Simulation summary

compound & symmetry & system & functional & remark & result & experimental value \\
\hline
Al$_{2}$Ca$_{2}$SiGeO$_{8}$F$_{2}$ & C2 & - & PBE0 & - & computed VBM–CBM gap 7.36 eV & - \\
IrB3 & P-6m2 & (11-20) surface, 5.8 Å film & DFT (PBEsol) & - & γ$_{surf}$ 2.19 J m-2 & - \\
Ga$_{4}$InIr$_{5}$ & P4/mmm & - & DFT-LDA & doubtful: it includes the strain energy of another functional's geometry & formation enthalpy -0.31 eV per atom & - \\
PdCoV$_{2}$ & P4/mmm & - & r2SCAN meta-GGA & - & V/N 12.6 A^3/atom & - \\
Co$_{3}$FeSi$_{2}$ & C2/m & - & DFT (PBEsol) & - & crystal density 7.585 g/cm3; average nearest-neighbor distance ⟨d$_{NN}$⟩ 2.308 Å; mean separation ⟨d⟩ between iron and its 8 closest neighbors 2.452 Å; mean separation ⟨d⟩ between cobalt and its 8 closest neighbors 2.404 Å & - \\
Pt$_{5}$Ti$_{3}$ (110) surface & P4/mmm & 7.0 Å thick layer & DFT (PBEsol) & - & vacuum work function 4.67 eV & - \\
Zn$_{3}$MgS$_{2}$Te$_{2}$ & Pm & - & PBEsol+D3(BJ) & - & directionally averaged hole effective mass (harmonic mean) 0.293 m_e & - \\
Al$_{2}$AsN & Cm & - & TPSS & - & median energy of optical transitions 4.816 eV; mixing enthalpy with respect to P63mc AlN and P63mc AlAs 204.4 meV/atom & - \\
Hg$_{7}$SeTe$_{6}$ & Cm & Sb substitutional on Te ($\mathrm{Sb_{Te}}$) (site 2 of 6), 1/18 substitution & r2SCAN meta-GGA & - & computed E$_{LUMO}$ − E$_{HOMO}$ 0.000 eV & - \\
Mo$_{2}$TaTi (110) surface & P4mm & 4.4 Å thick layer & DFT (PBEsol) & - & γ$_{surf}$ 2.73 J m-2 & - \\
Ga$_{4}$P$_{3}$Sb & I$\bar{4}$2m & neutral vacancy on the Sb sublattice ($\mathrm{V_{Sb}}$), 32 atoms per supercell & AM05 & - & largest atomic spin magnetic moment 0.071 μB & - \\
HfZrCS & P-3m1 & neutral S vacancy, 32-atom cell, from the pure elements & HSE06 hybrid DFT & doubtful: it includes the strain energy of another functional's geometry & formation energy 4.42 eV & - \\
MoFe$_{2}$ (10$\bar{1}$0) surface & P6$_{3}$/mmc & 4.0 Å thick layer & HSE06 hybrid DFT & - & net magnetization 2.00 μB/atom & - \\
CoSrO$_{6}$At & P312 & - & HISS+SOC & - & computed VBM–CBM gap 3.57 eV & - \\
CdAg$_{2}$GeSe$_{3}$Te (010) surface & Cm & 4.2 Å thick layer & DFT-LDA & - & ionization potential (IP) 5.73 eV & - \\
rhombohedral barium bismuthate & - & Ge substitutional on Bi ($\mathrm{Ge_{Bi}}$) (site 2 of 2), 1/6 substitution & r2SCAN meta-GGA & - & substitution energy -1.40 eV & - \\
ScAsTe & P4/nmm & - & PET-MAD-S 1.6 (machine-learned potential) & - & frequency of the lowest Γ-point optical mode (negative values denote imaginary frequencies) 52.74 1/cm & - \\
Ti$_{3}$Hf$_{3}$C$_{2}$N$_{4}$ & P3m1 & W substitutional on Hf ($\mathrm{W_{Hf}}$) (site 3 of 3), 1/12 substitution & DFT (PBEsol) & - & DOS within ~0.4 eV of E$_{F}$ 0.317 states/eV per atom & - \\
TiTaSb & I4/mmm & (100) surface, 8.0 Å film & DFT-LDA & - & DOS within ~0.2 eV of E$_{F}$ 0.926 states/eV per atom & - \\
MgMoIr2 & P4/mmm & Ru substituting for Ir, 1 in 16 & r2SCAN meta-GGA & - & lattice constant a 2.866 Å; unit cell dimension c 7.251 Å; average of the 12 shortest interatomic distances from the doping site 2.764 Å; change in average atomic volume -0.012 % & - \\
Tl4Ga4S6TeSe & Cm & - & r2SCAN meta-GGA & - & V/N 25.0 A^3/atom & - \\
AlTi$_{6}$As$_{2}$ & P31m & neutral antisite Al on the As sublattice ($\mathrm{Al_{As}}$), 27 atoms per supercell & LAK & - & DOS within ~0.4 eV of E$_{F}$ 0.654 states/eV per atom & - \\
CuSr$_{2}$ (010) surface & Pnma & 8.6 Å thick layer & r²SCAN+SOC & - & vacuum work function 2.69 eV & - \\
CuBS$_{2}$ & I$\bar{4}$2d & Ni substitutional on Cu ($\mathrm{Ni_{Cu}}$), 1/8 substitution & AM05+U+SOC & - & computed largest energy gap near the Fermi level 1.718 eV; computed E$_{LUMO}$ − E$_{HOMO}$ 1.718 eV & undoped CuBS2 (I-42d): band gap = 3.61 eV (powder, UV-Vis diffuse reflectance) \\